* cubic Co3Hf [Pm-3m], lattice parameters set to HfIr3 values: LDA magnetization M 0.69 Bohr magnetons per atom; vs measured: unstrained Co3Hf (C15, Fd-3m): saturation moment per atom 0.09 μB
* tetragonal Al2InP2As [I-4m2], -3.6% [110] uniaxial strain, lateral dimensions fixed: GFN1-xTB (tight binding) strain-induced change in total energy 9.581 meV atom⁻¹, uniaxial stress (+ tensile, − compressive) -3.801 GPa
* tetragonal RhTa [P4/nmm]: LDA D(E) averaged from about 0.2 eV below to about 0.2 eV above E_F 0.800 states/eV per atom, ⟨v_F⟩ 3.575 10⁵ m/s
* BaGaBO3F2 [P63/m]: r2SCAN mass density 5.080 g cm⁻³, mean NN distance 1.765 Å, length of lattice vector a 4.894 Å, unit cell dimension c 9.576 Å, Ga-site bond length averaged over the 5 nearest neighbours 1.896 Å; vs measured: a = 4.907, c = 9.62 Å (single crystal, single-crystal X-ray diffraction)
* cubic SnIrZrLi [F-43m]: r2SCAN lattice thermal conductivity at 300 K, averaged over x, y and z 11.53 W/m-K, isotropic average of the lattice thermal conductivity tensor at 300 K in the absence of isotopic disorder 12.08 W/m-K
* orthorhombic Ga2AlInAs4 [Amm2]: HSE06 (remark: without LO-TO splitting) highest phonon wavenumber at q = 0 (without LO–TO splitting) 356 cm^-1
* tetragonal Ag2HgSiTe4 [I-42m]: r2SCAN (remark: doubtful: the gap is so narrow that the bands may be inverted) conduction-band effective mass 0.04 mₑ
* CsAu3Te2 [P-3m1]: r2SCAN50 theoretical E_g 5.03 eV
* Ti2Mo [P4/mmm]: SCAN average volume per atom 16.2 Å3/atom
* monoclinic aluminum niobate (AlNbO4) [P2/c], under biaxial strain of +1% in the (100) plane: r2SCAN ε_s 23.3; vs measured: unstrained AlNbO4 (C2/m): static permittivity 12 (ceramic, microwave frequency)
* cubic aluminum nitride (AlN) [F-43m]: HSE06 theoretical direct gap E_g,dir 5.569 eV; vs measured: AlN (F-43m): smallest direct gap 5.93 eV (film, spectroscopic ellipsometry)
* orthorhombic AgRh3 [Cmmm], lattice parameters set to Pd3Ag values: HSE06 theoretical E_g 0.00 eV
* Ni2As [P4/nmm]: r2SCAN average volume per atom 12.4 Å3/atom
* tetragonal Al5GaSb6 [P-4m2]: PBEsol minimum optical phonon frequency ω_min at the Γ point (imaginary modes negative) 43.32 cm^-1, lattice thermal conductivity at 300 K, averaged over x, y and z 30.92 W/m-K, in-plane (⊥ c) lattice thermal conductivity at 300 K 33.01 W/m-K, c-axis lattice thermal conductivity at 300 K 26.75 W/m-K, isotropic average of the lattice thermal conductivity tensor at 300 K in the absence of isotopic disorder 31.41 W/m-K
* hexagonal copper(I) phosphide (Cu3P) [P6_322]: SG4 average volume per atom 13.6 Å3/atom; vs measured: Cu3P (P63cm): volume 12.48 Å³/atom (diffraction)
* rhombohedral Sn3Si4C3 [R3m], under biaxial strain of +3% in the (0001) plane: LDA (remark: doubtful) D(E) averaged from about 0.2 eV below to about 0.2 eV above E_F 0.154 states/eV per atom
* tetragonal MnTi4 [I4/m]: HSE03 theoretical E_g 0.00 eV
* rhombohedral Ti2WHfC4 [R3m]: PBEsol C33 529.3 GPa, C44 222.7 GPa, Poisson's ratio ν_H in the Hill approximation 0.209, longitudinal wave velocity of the polycrystalline aggregate 7.550 km s⁻¹, polycrystalline transverse sound velocity 4.577 km s⁻¹, elastic-constant Debye temperature T_D 687.2 K
* tetragonal Zn2Hg2Se3Te [P-4m2]: r2SCAN average volume per atom 27.3 Å3/atom
* hexagonal AuSrP [P-6m2]: LDA average volume per atom 21.9 Å3/atom
* monoclinic BiCuMgK3O6 [C2]: r2SCAN+rVV10 (remark: doubtful) orientationally averaged effective hole mass (harmonic average) 6.081 mₑ
* Sr2MgO2ClBr [I4mm]: PBEsol ε_s 10.2
* rhombohedral PdRhO2 [R-3m]: r2SCAN (remark: doubtful: two programs disagree under PBEsol) isotropically averaged Drude plasma energy 3.381 eV, c-axis resistivity scaling figure of merit (ρ_0λ) 4983 10⁻¹⁶ Ω m²
* SnGe6C [P3m1], +1.5% uniaxial strain along [0001]: r2SCAN length of lattice vector a 3.895 Å, unit cell dimension c 13.22 Å, mass density 5.416 g cm⁻³, mean NN distance 2.333 Å, shortest C–neighbor distance in the first coordination shell 2.037 Å, longest C–X distance (X = first-shell neighbor) 2.037 Å